C4 Hg1 N4 Se4 Zn1 (I4̄) by r2SCAN → calculated largest energy gap near the Fermi level 2.627 eV, calculated energy of the lowest unoccupied state relative to the highest occupied state 2.627 eV
Ba1 Bi1 O6 Rh1 (P312), neutral Ba self-interstitial (Baᵢ), 27-atom cell by vdW-DF2 → calculated largest energy gap near the Fermi level 0.630 eV, calculated energy of the lowest unoccupied state relative to the highest occupied state 0.000 eV
La1 O2 (C2/m), P substituting for O (P_O) (5-fold site), 1 in 36 by DD-PBE0 (remark: doubtful) → calculated largest energy gap near the Fermi level 2.270 eV
Cd1 N2 Si1 (I4̄2d) by HSE06 → calculated largest energy gap near the Fermi level 3.011 eV, calculated energy of the lowest unoccupied state relative to the highest occupied state 3.011 eV
Ba1 Cd1 F1 Sb1 (P4/nmm) by WC → calculated largest energy gap near the Fermi level 0.247 eV, calculated energy of the lowest unoccupied state relative to the highest occupied state 0.247 eV
Ba1 La2 S5 Zn1 (I4/mcm), Hf substituting for La (Hf_La), 1 in 8 by PBEsol → calculated largest energy gap near the Fermi level 1.096 eV, calculated energy of the lowest unoccupied state relative to the highest occupied state 0.000 eV
Cd2Zn4S5Se (Cm), neutral Se interstitial, 36-atom cell by r²SCAN+D3(BJ) → calculated largest energy gap near the Fermi level 1.718 eV, calculated energy of the lowest unoccupied state relative to the highest occupied state 1.718 eV
W4S3Se5 (Pm), Ta substituting for W (site 3 of 4), 25% Ta by r2SCAN → calculated largest energy gap near the Fermi level 0.618 eV, calculated energy of the lowest unoccupied state relative to the highest occupied state 0.000 eV
Be1 H1 Sb1 Sr1 (P3m1), Sn substituting for Sb (Sn_Sb), 1 in 9 by PBEsol → calculated largest energy gap near the Fermi level 1.146 eV, calculated energy of the lowest unoccupied state relative to the highest occupied state 0.000 eV
Al1 Ga2 In1 P4 (P1) by AK13 → calculated largest energy gap near the Fermi level 2.139 eV, calculated energy of the lowest unoccupied state relative to the highest occupied state 2.139 eV
O4 Sn1 Sr2 (Cmce) by rev-vdW-DF2 → calculated largest energy gap near the Fermi level 3.051 eV, calculated energy of the lowest unoccupied state relative to the highest occupied state 3.051 eV [experiment: optical gap 4.6 eV (roughly, at an unstated temperature, by optical absorption)]
antiferrodistortive SrTiO₃, La substituting for Sr (La_Sr), 1 in 8 by LDA+U → calculated largest energy gap near the Fermi level 2.583 eV, calculated energy of the lowest unoccupied state relative to the highest occupied state 0.000 eV [experiment: undoped SrTiO3 (perovskite, I4/mcm): band gap 3.22 eV (single crystal, 8 K, photoluminescence)]
As2 S1 Se2 (C2/m), Te substituting for Se (Te_Se) (3-fold site), 1 in 12 by M08-HX → calculated largest energy gap near the Fermi level 2.897 eV, calculated energy of the lowest unoccupied state relative to the highest occupied state 2.897 eV [experiment: undoped As2 S1 Se2 (amorphous): optical gap 1.62 eV (298 K, glass; edge at 15% transmission, 0.178 cm thick (absorption about 8 cm-1), optical transmission)]
Ag1 Cd3 P1 S6 (Cc), neutral Cd self-interstitial (Cdᵢ), 44-atom cell by r²SCAN+D4 → calculated largest energy gap near the Fermi level 1.215 eV, calculated energy of the lowest unoccupied state relative to the highest occupied state 1.215 eV
Br1 Cl1 O2 Tl2 (Pmm2), Se substituting for Br (Se_Br), 1 in 4 by TASK → calculated largest energy gap near the Fermi level 1.111 eV, calculated energy of the lowest unoccupied state relative to the highest occupied state 1.111 eV
B1 C4 Cu1 N4 (P4̄3m), P substituting for B (P_B), 1 in 4 by r2SCAN → calculated largest energy gap near the Fermi level 2.857 eV, calculated energy of the lowest unoccupied state relative to the highest occupied state 2.857 eV